Calculated properties

Q: What does DFT-r2SCAN give for LaYCo$_{4}$B$_{4}$ in P4/mmm, #123?
A: The bulk modulus K is 147 GPa.

Q: What does r2SCAN+U give for CaCr$_{2}$O$_{4}$ in C2/m, #12?
A: The bulk modulus K is 139 GPa.
Experimentally, CaCr2O4 (Pnma) has a bulk modulus of 183 GPa (295 K, synchrotron X-ray diffraction to 16.2 GPa).

Q: What does DFT-r2SCAN give for Ti$_{3}$Mn$_{3}$FePd$_{9}$ in P$\bar{3}$m1, #164?
A: The bulk modulus K is 162 GPa.

Task: estimate the r2SCAN+rVV10 result for MgTe in P-3m1.
Answer: bulk modulus K 22 GPa

Q: What does r2SCAN+rVV10 give for Ir$_{3}$In$_{3}$B in P$\bar{6}$2m, #189?
A: The bulk modulus K is 181 GPa.

Task: estimate the DFT-r2SCAN result for LiMnAl$_{2}$ in Fm$\bar{3}$m, #225.
Answer: bulk modulus K 79 GPa

Q: What does DFT-r2SCAN give for ZrTcO$_{4}$ in P$\bar{4}$2$_{1}$m, #113?
A: The bulk modulus K is 230 GPa.

Q: What does r2SCAN+U give for AcCoO$_{3}$ in Pm$\bar{3}$m, #221?
A: The bulk modulus K is 179 GPa.

Task: estimate the DFT-PBEsol result for CoNi6Zn in Fm-3m.
Answer: bulk modulus K 216 GPa

Q: What does DFT-r2SCAN give for Mn$_{3}$N in P6$_{3}$22, #182?
A: The bulk modulus K is 92 GPa.

Q: What does r2SCAN+rVV10 give for RbCdAs in P4/nmm, #129?
A: The bulk modulus K is 29 GPa.

Task: estimate the DFT-r2SCAN result for HgSnAs$_{2}$ in I$\bar{4}$2d, #122.
Answer: bulk modulus K 55 GPa

Task: estimate the DFT-r2SCAN result for HfMoC2 in R3m.
Answer: bulk modulus K 294 GPa

Task: estimate the r2SCAN+U result for CaFe4V2O12 in R3m.
Answer: bulk modulus K 136 GPa

Task: estimate the DFT-r2SCAN result for PbY2ZrO6 in R3.
Answer: bulk modulus K 143 GPa

Q: What does r2SCAN+U give for CuO in P3$_{1}$21, #152?
A: The bulk modulus K is 156 GPa.

Q: What does r2SCAN+D4 give for NbO$_{2}$I in Pnma, #62?
A: The bulk modulus K is 40 GPa.

Q: What does DFT-r2SCAN give for ZnGa$_{2}$S$_{4}$ in P$\bar{1}$, #2?
A: The bulk modulus K is 46 GPa.

Q: What does DFT-r2SCAN give for MgZr$_{3}$O$_{4}$N$_{2}$ in P1, #1?
A: The bulk modulus K is 178 GPa.

Q: What does DFT-PBEsol give for Y$_{2}$Fe$_{3}$Ru in R$\bar{3}$m, #166?
A: The bulk modulus K is 133 GPa.

Task: estimate the DFT-r2SCAN result for Ir$_{2}$MnSn in Cmmm, #65.
Answer: bulk modulus K 211 GPa

Q: What does r2SCAN+rVV10 give for Nb2MnH2 in P-3, trigonal?
A: The bulk modulus K is 137 GPa.

Task: estimate the r2SCAN+U result for SrFeMoO4 in Pmc21.
Answer: bulk modulus K 168 GPa

Q: What does DFT-r2SCAN give for Mn$_{3}$CrSe$_{6}$ in R$\bar{3}$, #148?
A: The bulk modulus K is 51 GPa.